DFT-PBEsol gives D022 titanium trialuminide an average DOS within approximately ±0.2 eV of the Fermi level of 0.437 states/eV per atom and an avg. Fermi velocity vF of 4.590 10⁵ m/s.
DFT-r2SCAN predicts that Zr2HfSe6 (space group P-3m1, trigonal) (remark: doubtful) has an average DOS within approximately ±0.2 eV of the Fermi level of 0.228 states/eV per atom.
DFT-r2SCAN predicts that NaAuCl2 (space group Amm2, orthorhombic) has an average DOS within approximately ±0.2 eV of the Fermi level of 0.056 states/eV per atom.
PW91 predicts that rocksalt titanium carbide (space group Fm-3m, cubic) has an average DOS within approximately ±0.2 eV of the Fermi level of 0.150 states/eV per atom and an avg. Fermi velocity vF of 5.662 10⁵ m/s.
DFT-PBE gives InScO3 (space group Pm-3m) (on the lattice of InAlO3) an average DOS within approximately ±0.2 eV of the Fermi level of 0.333 states/eV per atom.
AM05 predicts that Pb2Pd3Al (space group R-3m, rhombohedral) has an average DOS within approximately ±0.2 eV of the Fermi level of 0.521 states/eV per atom.
DFT (LDA) gives Zr3Nb2N5 (space group R-3m, rhombohedral) (under 3 GPa) an average DOS within approximately ±0.2 eV of the Fermi level of 0.347 states/eV per atom.
DFT-PBE gives Pt2Ru2GeSi3 (space group Pm, monoclinic) (remark: doubtful) an average DOS within approximately ±0.2 eV of the Fermi level of 0.113 states/eV per atom.
DFT-PBE gives InCo3BiS2 (space group R-3m, rhombohedral) ((0001)-plane biaxial strain: -3%) an average DOS within approximately ±0.2 eV of the Fermi level of 0.388 states/eV per atom, a degree of spin polarisation around EF of 50.67 % and a maximum spin magnetic moment on a single atom of 0.321 μ_B.
r2SCAN+rVV10 predicts that 1T-tantalum diselenide (space group P-3m1, trigonal) has an average DOS within approximately ±0.2 eV of the Fermi level of 0.522 states/eV per atom and an avg. Fermi velocity vF of 5.161 10⁵ m/s.
r2SCAN+D3(BJ)-ATM predicts that Nb4VN5 (space group I4/mmm) (+3% biaxial strain in the (100) plane) has an average DOS within approximately ±0.2 eV of the Fermi level of 0.490 states/eV per atom, a degree of spin polarisation around EF of 23.36 % and a maximum spin magnetic moment on a single atom of 1.501 μ_B.
DFT (LDA) gives gold (space group C2/m, monoclinic) an average DOS within approximately ±0.2 eV of the Fermi level of 0.291 states/eV per atom and an avg. Fermi velocity vF of 12.54 10⁵ m/s.
DFT-PBEsol gives Si5CGe4 (space group R3m, rhombohedral) (-2% [0001] uniaxial strain) an average DOS within approximately ±0.2 eV of the Fermi level of 0.097 states/eV per atom, a strain energy of 4.655 meV atom⁻¹ and a uniaxial stress (+ tensile, − compressive) of -3.912 GPa.
PBE+D3(BJ) gives GaBNSb (space group P-6m2, hexagonal) (remark: doubtful) an average DOS within approximately ±0.2 eV of the Fermi level of 0.020 states/eV per atom.
PW91 predicts that PbSiGe2 (space group P-4m2, tetragonal) (uniaxial ε_[110] = +1%, ε⊥ = 0) (remark: doubtful) has an average DOS within approximately ±0.2 eV of the Fermi level of 0.082 states/eV per atom.
DFT-PBEsol predicts that manganese arsenide (space group P6_3/mmc, hexagonal) (wurtzite-type initial configuration) (remark: not the ground state) has an average DOS within approximately ±0.2 eV of the Fermi level of 0.965 states/eV per atom, a degree of spin polarisation around EF of -20.98 %, a maximum spin magnetic moment on a single atom of 3.120 μ_B and a ΔE (vs. Pnma phase) of 439.5 meV atom⁻¹. When it is measured, the ordered moment is 3.3 μB (for Mn, 4 K, neutron diffraction).
DFT-PBE gives PbZrNSb (space group P3m1, trigonal) an average DOS within approximately ±0.2 eV of the Fermi level of 0.449 states/eV per atom and an avg. Fermi velocity vF of 7.735 10⁵ m/s.
DFT-PBEsol predicts that Hf5CN4 (space group R-3m, rhombohedral) ((0001)-plane biaxial strain: -2.4%) has an average DOS within approximately ±0.2 eV of the Fermi level of 0.275 states/eV per atom, a strain energy of 22.11 meV atom⁻¹ and a direction-averaged in-plane stress σip (positive for tension) of -12.75 GPa.
PW91 predicts that TaVN2 (space group Pmm2, orthorhombic) (remark: doubtful) has an average DOS within approximately ±0.2 eV of the Fermi level of 0.095 states/eV per atom.
r2SCAN+rVV10 predicts that NbTaMo2 (space group Fm-3m, cubic) has an average DOS within approximately ±0.2 eV of the Fermi level of 0.557 states/eV per atom.
DFT-PBE gives KVTe2 (space group R3m, rhombohedral) an average DOS within approximately ±0.2 eV of the Fermi level of 0.959 states/eV per atom, an avg. Fermi velocity vF of 1.205 10⁵ m/s, a degree of spin polarisation around EF of 97.16 % and a maximum spin magnetic moment on a single atom of 2.052 μ_B.
optB88-vdW+U gives indium suboxide (space group Pn-3m, cubic) an average DOS within approximately ±0.2 eV of the Fermi level of 0.584 states/eV per atom.
DFT-PBE predicts that ZrWSi4 (space group F222, orthorhombic) (at the lattice parameters of TiWSi4) has an average DOS within approximately ±0.2 eV of the Fermi level of 0.284 states/eV per atom.
DFT-PBEsol predicts that RuCo2PtAl4 (space group Cmmm, orthorhombic) has an average DOS within approximately ±0.2 eV of the Fermi level of 0.364 states/eV per atom.